compound  symmetry  system  functional  result  measured
L10 CoPt  -  -  TM  density of states within about 0.4 eV of the Fermi energy 0.969 states/eV per atom; spin polarisation near the Fermi level -54.89 %; max. atomic spin moment m_s 1.915 Bohr magnetons  ordered moment = 1.7 μB (for Co, on a powder)
Ca2MgCu4(101) surface  I4/mcm, tetragonal  12.0 Å film  PET-OMAD-S (machine-learned potential)  specific surface energy 0.9 J/m2  -
ZrTiNb2N4  P3m1, trigonal  O_N (next to 3 Nb and 3 Ti), 1 in 16  HSE06  density of states within about 0.4 eV of the Fermi energy 0.200 states/eV per atom  -
CaMgSc2Zn4  R-3m, rhombohedral  Sc_Zn× (next to 3 Ca, 1 Mg, 4 Sc and 6 Zn), 32-atom cell  PBEsol  density of states within about 0.4 eV of the Fermi energy 0.654 states/eV per atom  -